When Ca3Ga3TaSi2O14 (catangasite) (P321) is calculated with optB86b-vdW, the volume per atom is 12.4 Å³ per atom. In experiments on Ca3Ga3TaSi2O14 (P321), the volume is 12.35 Å³/atom (diffraction).

We ran vdW-DF2 on NdIr2 (Fd-3m) and found that its volume per atom is 20.6 Å³ per atom. Experimentally, NdIr2 (Fd-3m) has a volume of 18.33 Å³/atom (diffraction).

When samarium orthoaluminate perovskite is calculated with HSEsol, the E_form is -3.55 eV/atom. When SmAlO3 (Pnma) is measured, the formation enthalpy is -1790 kJ/mol (perovskite, 298 K).

When OsGe2 (osmium digermanide) (C2/m) is calculated with HSEsol, the calculated band gap is 0.20 eV.

We ran r²SCAN0 on LiI (Fm-3m) and found that its bulk modulus B_0 is 21 GPa. As measured, LiI (Fm-3m) has a bulk modulus of 17.26 GPa (298 K, isothermal).

When NaBrO3 (sodium bromate) (P213) is calculated with B3LYP, the calculated minimum vertical gap between the valence and conduction bands is 6.68 eV.

We ran HSEsol on LiYF4 (yttrium lithium fluoride) (I41/a) (remark: without LO-TO splitting) and found that its highest phonon wavenumber at q = 0 (without LO–TO splitting) is 465 cm^-1. Experimentally, it has a highest zone-centre phonon of 447 cm⁻¹ (Raman).

When GdRu2 (P63/mmc) is calculated with GGA-PBE, the Gd spin moment is 6.99 Bohr magnetons and the Ru spin moment is 0.17 Bohr magnetons.

We ran r²SCAN0 on Cr2GaC (chromium gallium carbide) (P63/mmc) and found that its bulk modulus B_0 is 145 GPa. Measurements on it find a bulk modulus of 188 GPa (MAX phase).

When CrB-type niobium monoboride is calculated with r²SCANh, the Debye temperature T_D is 784 K. Measurements on it find a Debye temperature of 566 K (0 K).

When BaLa2ZnO5 (I4/mcm) is calculated with RPBE, the volume per atom is 16.2 Å³ per atom. When it is measured, the volume is 15.38 Å³/atom (diffraction).

When RbCaF3 (Pm-3m) is calculated with optB88-vdW, the C33 is 118 GPa, the C44 is 21.0 GPa and the C66 is 21.0 GPa.

We ran r²SCAN on Ni3B (trinickel boride) (Pnma) and found that its volume per atom is 9.2 Å³ per atom. Experimentally, it has a volume of 9.48 Å³/atom (293 K, diffraction).

We ran LAK on Cr5Si3 (I4/mcm) and found that its Cr spin moment is 2.62 Bohr magnetons and its Si spin moment is 0.03 Bohr magnetons.

When C15 ZrFe2 (Fd-3m) is calculated with DFT-LDA, the bulk modulus B_0 is 206 GPa. As measured, it has a bulk modulus of 148.2 GPa (C15 Laves, polycrystal, corrected for porosity, ultrasonic pulse-echo).

When CaTe2O5 (P21/c) is calculated with GGA-PBE, the high-frequency dielectric constant is 3.66.

When chalcopyrite-type zinc tin phosphide is calculated with r²SCAN, corrected for spin-orbit coupling, the calculated band gap is 1.23 eV. When it is measured, the band gap is 1.45 eV (chalcopyrite, 300 K, direct, undoped).

We ran BEEF-vdW on ZnSb2O6 (zinc antimonate) (P42/mnm) and found that its calculated band gap is 0.55 eV. When it is measured, the band gap is 3.35 eV (powder, UV-vis diffuse reflectance).

When fluorite-type mercury(II) fluoride is calculated with HSE, the calculated minimum vertical gap between the valence and conduction bands is 2.90 eV.

When cubic STO (Pm-3m) is calculated with rev-vdW-DF2, the E_form is -3.37 eV/atom. Measurements on SrTiO3 (Pm-3m) find a formation enthalpy of -1672.4 kJ/mol, or -3.4666 eV/atom (298 K).

We ran r²SCAN0 on monoclinic sodium nickelate and found that its calculated band gap is 3.36 eV.

We ran B3LYP on B1 sodium iodide and found that its TO phonon frequency at Γ is 90.9 cm^-1. In experiments on NaI (Fm-3m), the zone-centre TO phonon is 116 cm⁻¹ (NaCl type, infrared absorption).

We ran GGA-PBEsol on rock-salt europium(II) telluride and found that its E_form is -1.69 eV/atom. Experimentally, it has a formation enthalpy of -389.9 kJ/mol, or -2.021 eV/atom (rock-salt, 298 K).

When CuFeSe2 (copper iron selenide) (P-42m) is calculated with HSE06+D3 (remark: D3 may have made this false; in its own antiferromagnetic order), the net magnetic moment μ is 0.00 μB/atom.